AlCo2Nb (P4/mmm) | PBE | average volume per atom 13 Å³/atom
CaSb2Sn2 (P-3m1) | PBEsol (remark: without LO-TO splitting) | maximum zone-center phonon frequency (no LO-TO splitting) 121 1/cm
Ag2Sn2Sr (I4/mmm) | PET-OMAD-S (machine-learned potential) | average volume per atom 25 Å³/atom; vs measured: volume = 25.58 Å³/atom (diffraction)
Al3PtRhRu (P4mm) | PBEsol (remark: without LO-TO splitting) | maximum zone-center phonon frequency (no LO-TO splitting) 403 1/cm
Ca2AsCl (R-3m) | PBEsol+D3 | computed Eg^dir 1.606 eV
B2NP (Cm) | r²SCAN+D3(BJ) | d_min(N–first shell) 1.515 Å | longest N–X distance (X = first-shell neighbor) 1.545 Å
C2K2O6Sr (R-3m) | PBEsol | E_f -2.1 eV/atom
Zr2VB6 (R-3m) | PET-OMAD-S (machine-learned potential) | bulk elastic modulus 242 GPa
famatinite In0.25Ga0.75As | r2SCAN | harmonic average of the effective mass of holes over crystal directions 0.094 m₀
B4 MgS | HSE06@PBE | computed Eg^dir 4.480 eV
w-BN (P63mc) | PBEsol | Debye temperature derived from elastic moduli 1906 K; vs measured: Debye temperature = 1460 K (w-BN (wurtzite))
OZn, pressure: 6 GPa | PBEsol | computed energy gap 0.8 eV; vs measured: OZn (P63mc) at ambient pressure: band gap = 3.4 eV (298 K)
cubic SrF2 (Fm-3m), -2.4% biaxial strain in the (001) plane | PBEsol | average volume per atom 16 Å³/atom; vs measured: unstrained SrF2 (Fm-3m): volume = 15.54 Å³/atom (diffraction)
VMoC (P3m1) | WC | electronic density of states near the Fermi level (within about 0.2 eV) 0.473 states/eV per atom | mean Fermi speed 4.715 10⁵ m/s
C2MoTi (R-3m), using the MoVC2 cell parameters | optB88-vdW | electronic density of states near the Fermi level (within about 0.2 eV) 0.325 states/eV per atom | mean Fermi speed 5.413 10⁵ m/s
TeZn, under uniaxial strain of +1% in the [111] direction | vdW-DF-C09 | average volume per atom 29 Å³/atom; vs measured: unstrained TeZn (F-43m): volume = 28.22 Å³/atom (diffraction)
half-Heusler LiNZn | PBEsol | average volume per atom 10 Å³/atom; vs measured: volume = 9.67 Å³/atom (diffraction)
CsCl-type RhY | r2SCAN | electron-phonon interaction constant lambda 0.104 | electron mean free path at 300 K 25.29 nm
zinc-blende ZnSe (F-43m), -0.8% uniaxial strain along [001] | PET-OMat-S (machine-learned potential) | strain-induced change in total energy 0.213 meV/atom | σ_uniaxial (tensile > 0) -0.363 GPa
B2 CaPd | SCAN | average volume per atom 21 Å³/atom
zinc-blende AlP (F-43m), +1% uniaxial strain along [111] | HSE06@PBE | computed energy gap 2.3 eV; vs measured: unstrained AlP (zincblende, F-43m): band gap = 2.45 eV (298 K, indirect)
Al2Sn (Fm-3m), using the Mg2Sn cell parameters | r2SCAN (remark: doubtful) | electronic density of states near the Fermi level (within about 0.2 eV) 0.223 states/eV per atom
alpha-Ta | r2SCAN | average volume per atom 18 Å³/atom; vs measured: volume = 18.06 Å³/atom (diffraction)
C2MoSi (R3m) | r2SCAN | resistivity–mean free path product in the basal plane 15.60 10⁻¹⁶ Ω m² | ρλ figure of merit for c-axis transport 51.88 10⁻¹⁶ Ω m²
Ti3SiCN3 (P4mm) | PBEsol | average volume per atom 9 Å³/atom
hexagonal MoP, under uniaxial strain of -1% in the [11-20] direction | PET-OMAD-S (machine-learned potential) | lowest zone-centre optic mode frequency (negative when imaginary) 400.3 1/cm
wurtzite BP, -1% (0001) biaxial strain | GFN1-xTB (tight binding) (remark: without LO-TO splitting) | maximum zone-center phonon frequency (no LO-TO splitting) 807 1/cm; vs measured: unstrained BP (zinc blende, F-43m): highest zone-centre phonon = 794 cm⁻¹ (300 K, Raman scattering)
TiMoGe (R3m) | PBE (remark: doubtful: it includes the strain energy of another functional's geometry) | E_f 0.1 eV/atom
WHfSi (I4mm) | PBEsol | product of resistivity and electron mean free path, averaged over directions 17.85 10⁻¹⁶ Ω m² | resistivity–mean free path product in the basal plane 18.03 10⁻¹⁶ Ω m² | ρλ figure of merit for c-axis transport 17.49 10⁻¹⁶ Ω m² | Voigt-Reuss-Hill Poisson ratio ν_VRH 0.313 | vL (polycrystal) 4.740 km s⁻¹ | aggregate shear-wave velocity VS 2.471 km s⁻¹
zinc-blende Si0.5Ge0.5, +1% (001) biaxial strain | LDA | electron band mass 0.27 m₀
hexagonal LiO (P6_3/mmc) | GLLB-SC | electron band mass 0.98 m₀
beta-AlLi | PBE | average volume per atom 16 Å³/atom